1. TiCu in P4/mmm, (110) surface, 3.7 Å film: LDA density of states within about 0.2 eV of the Fermi energy 1.536 states/eV per atom
2. TiSi, (100) film, about 10 Å thick: PBE a 3.650 Å, b-axis length 5.011 Å, mean nearest-neighbour (NN) spacing 2.464 Å, thickness d from the bottommost to the topmost atom 8.146 Å
3. RhPt in R-3m, (11-20) surface, 8.2 Å film: PET-OMAD-S (machine-learned potential) surface energy σ 2.42 J/m²
4. ScInAlN3 in P3m1, (11-20) surface, 7.8 Å film: revPBE electron affinity χ 3.32 eV
5. Mn<sub>2</sub>CoZnF<sub>8</sub> in P2/m: SevenNet-0 (machine-learned potential) Voigt–Reuss–Hill shear modulus 27.03 GPa, Hill-averaged Young's modulus 73.48 GPa, maximum phonon frequency at Γ (simulation cell) 455.8 cm-1, energy of mixing ΔE<sub>mix</sub> (reference states: Co<sub>3</sub>ZnF<sub>8</sub> and Mn<sub>3</sub>ZnF<sub>8</sub>, both in space group P2/m) -4.028 meV/atom, Voigt-Reuss-Hill Poisson ratio ν<sub>VRH</sub> 0.359, longitudinal sound velocity v<sub>l</sub> (polycrystalline) 5.475 km/s
6. ordered Cd<sub>0.8</sub>Hg<sub>0.2</sub>Te(100) in Imm2, 6.9 Å film: PBEsol valence band maximum below the vacuum level 5.16 eV
7. ordered Cd<sub>0.4</sub>Hg<sub>0.2</sub>Zn<sub>0.4</sub>Se in Cm: PBE (remark: doubtful: the gap is so narrow that the bands may be inverted) average electron effective mass 0.04 m_e
8. α-Ti(11-20) in P6<sub>3</sub>/mmc, 5.9 Å film: LDA WF 3.21 eV; vs observed: Ti (P63/mmc): work function 4.1 eV (approximate value, photoelectric threshold)
9. ordered W<sub>0.5</sub>Mo<sub>0.5</sub>S<sub>0.5</sub>Te<sub>1.5</sub> in P-3m1, Bi<sub>Te</sub> (site 1 of 3), 1 in 18: r2SCAN+rVV10 (remark: doubtful) net μ<sub>spin</sub> per cell 0.250 Bohr magnetons, largest on-site spin moment 0.039 Bohr magnetons
10. Al<sub>3</sub>PAs<sub>2</sub>(11-20) in P3m1, 6.0 Å film: PBE computed direct band gap 0.450 eV
11. TaWS4 in P-6m2, neutral S vacancy (next to 3 W), 24-atom cell, from the pure elements: MACE-MPA-0 (machine-learned potential) (remark: doubtful: it includes the strain energy of another functional's geometry) E<sub>form</sub> 2.95 eV
12. C49 HfGe<sub>2</sub>(010), 14.7 Å film: PBE WF 4.15 eV
13. In<sub>2</sub>AlN<sub>3</sub> in Cmc2<sub>1</sub>: PBE computed electronic band gap 0.51 eV
14. ZrSnS4 in Imma, (110) surface, 7.6 Å film: r2SCAN valence band maximum below the vacuum level 6.35 eV
15. Mg in Fm-3m, (311) surface, 9.5 Å film: r2SCAN WF 3.73 eV; vs observed: Mg (P63/mmc): work function 3.7 eV (approximate value)
16. ordered Ta<sub>0.5</sub>Nb<sub>0.5</sub>P(010) in Imm2, 10.0 Å film: HSEsol WF 4.98 eV
17. MnCoNi<sub>2</sub> in Pmmm: SevenNet-0 (machine-learned potential) (remark: not the ground state) Voigt–Reuss–Hill shear modulus 46.18 GPa, Hill-averaged Young's modulus 124.0 GPa, Voigt-Reuss-Hill Poisson ratio ν<sub>VRH</sub> 0.343, longitudinal sound velocity v<sub>l</sub> (polycrystalline) 4.728 km/s, v<sub>t</sub> (polycrystal) 2.312 km/s, Debye temperature derived from elastic moduli 346.5 K
18. β-Si<sub>3</sub>N<sub>4</sub>(0001), 7.3 Å film: LDA electron affinity χ 4.17 eV; vs observed: Si3N4 (amorphous): electron affinity 2 eV
19. ordered Hg<sub>0.5</sub>Zn<sub>0.5</sub>S(11-20) in R3m, 7.9 Å film: AM05 valence band maximum below the vacuum level 5.74 eV
20. Ga-I(010), 3.9 Å film: MS2 WF 4.12 eV; vs observed: Ga (Cmce): work function 4.16 eV (mean of literature values, surface cleanliness less certain)
21. ordered Mg<sub>0.25</sub>Zn<sub>0.75</sub>O(11-20) in P3m1, 6.5 Å film: PBEsol computed electronic band gap 1.77 eV; vs observed: Mg0.25Zn0.75O (alloy, wurtzite, P63mc): band gap 3.8 eV (film, 300 K, optical absorption)
22. ordered Ga<sub>0.6</sub>Al<sub>0.4</sub>As<sub>0.4</sub>Sb<sub>0.6</sub>(11-20) in R3m, 6.4 Å film: PBE electron affinity χ 4.68 eV
23. marcasite-type FeSe<sub>2</sub>(010) in Pnnm, 8.7 Å film: r2SCAN (remark: doubtful) mean nearest-neighbour (NN) spacing 2.318 Å, height difference between the highest and lowest nuclei in the film 7.305 Å, separation of the closest pair of atoms 2.256 Å
24. GaN, neutral V<sub>Ga</sub>, 36-atom cell: PBEsol (remark: doubtful) net μ<sub>spin</sub> per cell 2.988 Bohr magnetons
25. ThPt<sub>2</sub> in Fd-3m, Lu<sub>Th</sub>, 1 in 8: PBEsol density of states within about 0.4 eV of the Fermi energy 0.657 states/eV per atom
26. ordered InTe<sub>0.25</sub>Se<sub>0.5</sub>S<sub>0.25</sub> in P3m1, Br<sub>Se</sub> (site 2 of 2), 1 in 8: PBE+D3(BJ) energy of substitution 0.36 eV
27. rock-salt HfC in Fm-3m, (110) surface, 9.9 Å film: SevenNet-l3i5 (machine-learned potential) surface energy σ 3.11 J/m²; vs observed: HfC (phase not stated): mean surface energy 2.13 J/m² (1723 K, multiphase equilibrium)
28. BiBr3 in C2/m, sheet, 2 layers: PBE+D3(BJ) valence band maximum below the vacuum level 7.09 eV
29. In2ClBr in Amm2, sheet, 2 layers: HSE06@PBE computed electronic band gap 1.89 eV
30. Hf4TaC5 in I4/m, neutral C vacancy (next to 5 Hf and 1 Ta), 30-atom cell, from the pure elements: MACE-MPA-0 (machine-learned potential) E<sub>form</sub> 1.38 eV
31. PbFCl-type BaFBr: PBE computed largest energy gap near the Fermi level 5.391 eV, computed energy gap between occupied and unoccupied states 5.391 eV; vs observed: band gap 8.3 eV (excitation spectrum threshold)
32. In2GaAl2As5 in R3m, (11-20) surface, 6.2 Å film: r2SCAN electron affinity χ 4.67 eV